Calculated properties

With GGA-PBE, we obtain for InNbO4 in P-4m2 (pressure: 6 GPa) an effective mass of electrons of 0.69 mₑ.
Calculations on Ge8SSe7 in Pm (-1.5% biaxial strain in the (001) plane) with LDA+SOC yield a calculated Eg (direct) of 0.318 eV.
With HSE06@PBE, we obtain for Ba2CaWO6 in I4/m (+2.4% biaxial strain in the (110) plane, other dimensions held) a calculated band gap of 4.63 eV. Experimentally, unstrained Ba2CaWO6 (I4/m) has a band gap of 3.6 eV (powder, diffuse reflectance).
With HSE06@PBE, we obtain for HfZr3O8 in Amm2 (+2.25% [010] uniaxial strain) a calculated band gap of 6.05 eV.
With LDA, we obtain for Mo2S3Se in P3m1 (+3% (0001) biaxial strain) a calculated band gap of 0.22 eV. In the lab, Mo2S3Se (alloy, P63/mmc) shows an optical gap of 1.79 eV (1 layer, photoluminescence).
With PW91, we obtain for Mg3P2 in P-3m1 a C13 of 31.47 GPa, a C33 of 99.51 GPa, a C44 of 31.31 GPa, a VRH Poisson's ratio of 0.299, a longitudinal wave velocity of the polycrystalline aggregate of 6.607 km/s and a polycrystalline shear wave velocity of 3.535 km/s.
With rSCAN, we obtain for AlB3As4 in P-43m (-1.5% biaxial strain in the (001) plane) an effective mass of electrons of 0.31 mₑ.
With PET-OMat-S (machine-learned potential), we obtain for a 2D slab of SnS (both in-plane lattice constants changed by -1.5%) a wavenumber of the lowest-lying optical phonon at the Brillouin zone centre (negative if imaginary) of 50.32 1/cm.
With HSE06@PBE, we obtain for CdZn3S2Te2 in P-4m2 (+0.8% (001) biaxial strain) a calculated band gap of 1.60 eV.
With GGA-PBEsol, we obtain for Na3CuO3 in P42/mnm (-1.5% (110) biaxial strain) (remark: doubtful) a calculated band gap of 1.15 eV.
With PBE0@PBE, we obtain for KAu3S2 in C2/m (+2.25% [001] uniaxial strain) a calculated band gap of 2.78 eV.
With HSEsol, we obtain for HgCd3S3Te in Cm a calculated Eg (direct) of 0.864 eV.
With GGA-PBE, we obtain for monoclinic HfO2 in P21/c (+1.5% biaxial strain in the (001) plane, other dimensions held) an effective mass of electrons of 1.36 mₑ.
With PBE+D3(BJ), we obtain for SnMgO2 in P4mm a cell volume per atom of 17.1 Å^3/atom.
With LAK, we obtain for Sr2TiSnO6 in P4/mmm (remark: doubtful) a hole effective mass (harmonic mean over directions) of 1.100 mₑ.
Calculations on α-PbF2 in Pnma (+1.2% biaxial strain in the (001) plane) with vdW-DF-cx yield an effective mass of electrons of 0.89 mₑ.
With GGA-PBE, we obtain for Si6GeSn5 in P3m1 (-3% (0001) biaxial strain) a strain perpendicular to the (0001) plane of 1.104 %.
Calculations on FeCo3 in P-3m1 (P-3m1 ordering, 25% unlike pairs) with r²SCAN yield a magnetic moment per atom of 2.01 Bohr magnetons per atom.
With GGA-PBEsol, we obtain for ScAlB2N4 in R3m a calculated Eg (direct) of 2.688 eV.
With r²SCAN, we obtain for AlNbC2 in P63mc (remark: doubtful) a hole effective mass (harmonic mean over directions) of 0.803 mₑ.
Calculations on In3NPSb in P3m1 with revPBE+D3(BJ) yield a near-Fermi-level density of states (DOS, window half-width ≈ 0.2 eV) of 0.189 states/eV per atom.
With MACE-MPA-0 (machine-learned potential), we obtain for Ge2BiSb3Te8 in Pm a cell volume per atom of 30.9 Å^3/atom.
With rigid-ion Morse (force field), we obtain for MgGeO3 in C2/m a bulk modulus of 124 GPa. In the lab, MgGeO3 (ilmenite, R-3) shows a bulk modulus of 187 GPa (powder, isothermal, K' assumed 4, cubic anvil press XRD).
Calculations on Sn3HfO8 in P2 with GGA-PBEsol (remark: without LO-TO splitting) yield an ω_max(Γ) of 733 1/cm.
Calculations on Mn2Fe3Co3 in Pmm2 with GGA-PBEsol (remark: doubtful) yield a magnetic moment per atom of 0.27 Bohr magnetons per atom.
With PBE0@PBE, we obtain for Zn2HfSiO6 in R3 a calculated Eg (direct) of 6.316 eV.
With PBE+U, we obtain for La3Fe5HfO14 in P321 a formation energy per atom of -2.72 eV/atom.
With GGA-PBE, we obtain for MnFePt3Ni3 in P-4m2 (-1.5% (001) biaxial strain) a cell volume per atom of 13.1 Å^3/atom.
Calculations on Ge2SSe in Pmn21 (-1% [100] uniaxial strain) with rev-vdW-DF2 yield a maximum first-shell S–neighbour separation r_max of 2.484 angstrom and a mean ε_trans of 0.585 %.
With r²SCAN+D3(BJ), we obtain for MnC2O6 in P21/c (+2.4% (001) biaxial strain) a largest on-site spin moment of 3.001 Bohr magnetons, an E_strain of 0.365 meV atom⁻¹ and a mean in-plane stress σ∥ (positive = tensile) of 0.376 GPa.
With B3LYP, we obtain for AlSb (+3% axial strain along [001] at fixed cross-section) a calculated Eg (direct) of 2.596 eV. Experiment gives unstrained AlSb (F-43m) a smallest direct gap of 2.3 eV.
With PBEsol+D3, we obtain for Au2BiSbS4 in Cc (remark: doubtful: the k-points may have missed a band edge, or a crossing of bands) a calculated band gap of 1.22 eV.